When In3GaN4 [I-42m] is calculated with a calculation of effective masses (r2SCAN on HSE06+D3's structure, without spin-orbit coupling), the effective electron mass m_n* in the direction of lowest mass is 0.06 mₑ, the electron effective mass in the heaviest direction is 0.06 mₑ, the DOS effective mass of electrons m_de is 0.05 mₑ, the splitting between the lowest and next conduction bands at the conduction band minimum is 3.04 eV, the minimum energy separation to the next conduction band for states near the CBM is 2.96 eV and the abs(E_c↑ − E_c↓) is 0.00 eV.
We ran r2SCAN+rVV10 on InCuSe2 [Pbam, orthorhombic] and found that its mean atomic volume is 24.2 Å³ per atom. Experiment gives InCuSe2 (I-42d) a volume of 24.24 Å³/atom (diffraction).
When SnGaIn2HgP5 [C222_1, orthorhombic] is calculated with r2SCAN+rVV10, the rigidity modulus is 37 GPa and the modulus of elasticity is 94 GPa.
When the (10-10) surface of Ga7Se10 [R32] (slab: large) is calculated with the study of adsorption in HSE06+D4 (starting from r2SCAN's structures), the energy of adsorption of CO from the D4-corrected HSE06 hybrid functional is -0.71 eV.
When Co7Mn [Fm-3m, cubic] is calculated with r²SCAN, the crystallographic density D_x is 8.70 g/cm^3, the energy above the convex hull of competing phases is 58 meV atom⁻¹, the cohesive energy E_c is 4.54 eV/atom and the Fermi-level density of states is 0.69 per eV per atom.
When the hydrogen interstitial (H_i) in ordered Mg0.5Zn0.5Te [I-42d, tetragonal] is calculated with r2SCAN, against HSE06's band edges, the donor depth below E_c is 1.50 eV, the acceptor ionization energy ΔE_A from the valence band edge is 1.22 eV, the energy separation between the deepest defect level and the nearest band edge is 1.22 eV and the ΔE_form(H_i, q = +1) at the VBM is 0.84 eV.
When Ti3Cu2ZnAl6 [P4/mmm] is calculated with r2SCAN+rVV10, the bulk modulus is 126 GPa.
When GeNbSe [C2/m, monoclinic] is calculated with r2SCAN+rVV10, the net magnetization is 0.00 Bohr magnetons per atom.
We ran r²SCAN on the (001) surface of RbSrRu4As4 [P4/mmm] and found that its surface energy σ is 0.36 J m-2.
When GeSbTe3 [R-3m, rhombohedral] (ISPIN = 1) is calculated with r2SCAN+rVV10, the formation energy from the elements is -0.07 eV/atom.
We ran r²SCAN on Sn2Ti6N [Fm-3m, cubic] (face: (1 0 0)) and found that its area-weighted mean surface energy from the Wulff construction is 1.57 J m-2, its Wulff area ratio A_{hkl}/A_total for the dominant form is 63 %, its flatness of the Wulff polyhedron is 1, its equilibrium crystal shape (ECS) elongation is 1, its equilibrium crystal shape (ECS) sphericity Ψ is 0.93 and its formation energy of a 5 nm nanoparticle is -0.509 eV/atom.
We ran BEEF-vdW on Nb2O5 [P42/m] and found that its area-weighted mean surface energy from the Wulff construction is 0.47 J m-2, its Wulff area ratio A_{hkl}/A_total for the dominant form is 77 %, its flatness of the Wulff polyhedron is 1, its equilibrium crystal shape (ECS) elongation is 2.09 and its formation energy of a 5 nm nanoparticle is -2.520 eV/atom.
When GaCsC9Te2 [Fmmm, orthorhombic] is calculated with r2SCAN+rVV10, the energy above the convex hull of competing phases is 44 meV atom⁻¹ and the Fermi-level density of states is 0.02 per eV per atom.
We ran r2SCAN+rVV10 on CuSbS3 [R-3, rhombohedral] and found that its bulk modulus is 45 GPa.
We ran py-sc-fermi, on r2SCAN's energies with HSE06's band edges on ZnBeGe2As4 [P-42c, tetragonal] and found that its E_F − E_V at 300 K is 0.00 eV and its log₁₀(p/cm⁻³) at 300 K is 18.8.
When AgBa2LiTe2F2 [Pccm, orthorhombic] is calculated with r²SCAN, the rigidity modulus is 21 GPa and the modulus of elasticity is 55 GPa.
We ran r²SCAN on Be2SnO4 [R-3] and found that its crystallographic density D_x is 4.57 g/cm^3, its energy above the convex hull of competing phases is 158 meV atom⁻¹ and its cohesive energy E_c is 5.52 eV/atom.
We ran r2SCAN+rVV10 on the (110) surface of LiRhAl2 [Fm-3m] and found that its surface energy σ is 1.62 J m-2.
We ran r2SCAN+rVV10 on the (110) surface of MgMo2O6 [P42/mnm] and found that its work function Φ is 5.13 eV.
We ran r²SCAN on beta-VNaO3 [Pnma, orthorhombic] and found that its formation energy from the elements is -2.44 eV/atom. Experimentally, VNaO3 (C2/c) has a formation enthalpy of -1147.7 kJ/mol (298 K).
We ran HSE06 on ZnLi2GeO4 [Pc, monoclinic] and found that its theoretical min. direct gap is 5.09 eV and its theoretical E_g^SOC is 5.09 eV.
We ran G0W0 with spin-orbit coupling on BiMgK [P4/nmm, tetragonal] and found that its theoretical band-gap energy is 0.86 eV. In the lab, BiMgK (P4/nmm) shows a band gap of 0.02 eV (single crystal, 5.2 K, scanning tunnelling spectroscopy).
We ran r²SCAN on B2 FeSi and found that its bulk modulus is 271 GPa. When FeSi (Pm-3m) is measured, the bulk modulus is 225 GPa (powder, experimental equation of state to 67 GPa).
We ran HSE06 with spin-orbit coupling on CuAlTeS [Cc] and found that its theoretical band-gap energy is 2.27 eV.
We ran r2SCAN+D4 on CuBiS2 [C2/m, monoclinic] and found that its mean atomic volume is 21.8 Å³ per atom. As measured, CuBiS2 (Pnma) has a volume of 21.85 Å³/atom (diffraction).
We ran r²SCAN on NbTaS [P4/nmm, tetragonal] and found that its mean atomic volume is 17.1 Å³ per atom.
We ran r²SCAN on ScNi4Si [Cmmm] and found that its crystallographic density D_x is 6.82 g/cm^3, its energy above the convex hull of competing phases is 5 meV atom⁻¹, its cohesive energy E_c is 5.13 eV/atom and its Fermi-level density of states is 0.62 per eV per atom.
When IrBiS [P2_13, cubic] is calculated with HSE06, the theoretical band-gap energy is 1.43 eV.
We ran r²SCAN on ZnCa2Li2GeAs4 [C2/m, monoclinic] and found that its bulk modulus is 52 GPa.
We ran HSE06 on Ga3LaCaOS6 [P2_1, monoclinic] and found that its formation energy from the elements is -1.61 eV/atom.
We ran r2SCAN+rVV10 on a (010) slab of Rb3BAs2 [C2/c, monoclinic] and found that its surface energy σ is 0.24 J m-2.
When Pd7PtIn2Al2 [Pm] is calculated with r²SCAN, the crystallographic density D_x is 10.89 g/cm^3, the energy above the convex hull of competing phases is 37 meV atom⁻¹, the cohesive energy E_c is 4.54 eV/atom and the Fermi-level density of states is 0.42 per eV per atom.